PET-MAD-S 1.6 (machine-learned potential) predicts that Cs₂HfF₄I₂ (I4/mmm, no. 139) has a formation energy of -3.04 eV/atom. mBEEF gives B5PN2Sb2 (Imm2) a formation energy of 0.47 eV/atom. HSE gives Rb₃RhClF₅ (Cm, no. 8) a formation energy of -2.35 eV/atom. SevenNet-0 (machine-learned potential) gives Sr6CTeCl6 (P4/mmm) a formation energy of -1.84 eV/atom. GGA-PBEsol predicts that SrB₂PbO₆ (R-3, no. 148) has a formation energy of -2.24 eV/atom. rev-vdW-DF2 predicts that Ni2Ru3 (Immm) (remark: doubtful: it includes the strain energy of another functional's geometry) has a formation energy of 0.13 eV/atom. MACE-MPA-0 (machine-learned potential) predicts that Ta₅MoCo₄ (P4/mmm, no. 123) has a formation energy of -0.13 eV/atom. GGA-PBEsol gives Mg₃ZnCd₂S₄Se₂ (P1, no. 1) a formation energy of -1.01 eV/atom. HSE gives Ru₂PtGa₃ (P4/mmm, no. 123) (remark: doubtful: it includes the strain energy of another functional's geometry) a formation energy of -0.61 eV/atom. SevenNet-0 (machine-learned potential) gives W₃C₂ (Cmcm, no. 63) a formation energy of -0.09 eV/atom. GGA-PBEsol predicts that CdZnSe2 (P3m1) has a formation energy of -0.58 eV/atom. AM05 predicts that CoPt2Cu2 (P-3m1) (remark: doubtful: it includes the strain energy of another functional's geometry) has a formation energy of -0.05 eV/atom. PET-MAD-S 1.6 (machine-learned potential) gives HgInGa₄S₈ (P-42m, no. 111) (remark: doubtful: it relaxed to a cell whose proportions differ from the given one's by over 8%) a formation energy of -0.72 eV/atom. TM gives NiZrGeAs (P4/nmm, no. 129) (remark: doubtful: it includes the strain energy of another functional's geometry) a formation energy of -0.82 eV/atom. PET-OMAD-S (machine-learned potential) gives GeSb₂Se₂Te₂ (R-3m, no. 166) a formation energy of -0.02 eV/atom. SevenNet-0 (machine-learned potential) predicts that TiAgCu₂ (Pmm2, no. 25) has a formation energy of 0.07 eV/atom. GGA-PBEsol predicts that Cs2GeF6 (Fm-3m) has a formation energy of -2.81 eV/atom. MACE-MPA-0 (machine-learned potential) predicts that In₄AlP₄As (I-4m2, no. 119) has a formation energy of -0.30 eV/atom. GGA-PBEsol predicts that FePt₃ (P4/mmm, no. 123) (remark: not the ground state) has a formation energy of -0.14 eV/atom. Experiment gives FePt3 (Pm-3m) a formation enthalpy of -82.6 kJ/mol (give or take 0.024). SCAN gives Pt₂Ni₃CuAl₆ (Amm2, no. 38) (remark: doubtful: it includes the strain energy of another functional's geometry) a formation energy of -0.85 eV/atom. GGA-PBEsol predicts that MnPt6Zn (P4/mmm) has a formation energy of -0.34 eV/atom. optPBE-vdW predicts that FeNi₂Au (R-3m, no. 166) has a formation energy of 0.11 eV/atom. GGA-PBEsol predicts that HfTaNb₂Ni₄Si₈ (I4mm, no. 107) (ferromagnetic) has a formation energy of -0.65 eV/atom. r²SCAN predicts that CsLi₂Br₃ (P-4m2, no. 115) has a formation energy of -1.92 eV/atom. GGA-PBEsol predicts that Fe₄Ag₃Pt₂ (Imm2, no. 44) has a formation energy of 0.14 eV/atom. DFT-LDA predicts that ordered Ta₀.₄Nb₀.₆ (I4/mmm, no. 139) has a formation energy of 0.00 eV/atom. SCAN predicts that Ba₂Ru₂O₇ (Fd-3m, no. 227) (remark: doubtful: it includes the strain energy of another functional's geometry) has a formation energy of -1.73 eV/atom. HSE predicts that Ba₃WN₃ (Cmcm, no. 63) (remark: doubtful: it includes the strain energy of another functional's geometry) has a formation energy of -0.74 eV/atom. DFT-LDA gives MoSn₂S₂Se₄ (P3m1, no. 156) (remark: doubtful: it includes the strain energy of another functional's geometry) a formation energy of -0.35 eV/atom. GGA-PBEsol gives BaFeRhO₆ (P312, no. 149) (remark: doubtful) a formation energy of -1.46 eV/atom. GGA-PBEsol predicts that TaCo₂ (Cmcm, no. 63) has a formation energy of -0.21 eV/atom. r²SCAN gives Pb₃MgS₄ (Cmmm, no. 65) a formation energy of -0.86 eV/atom.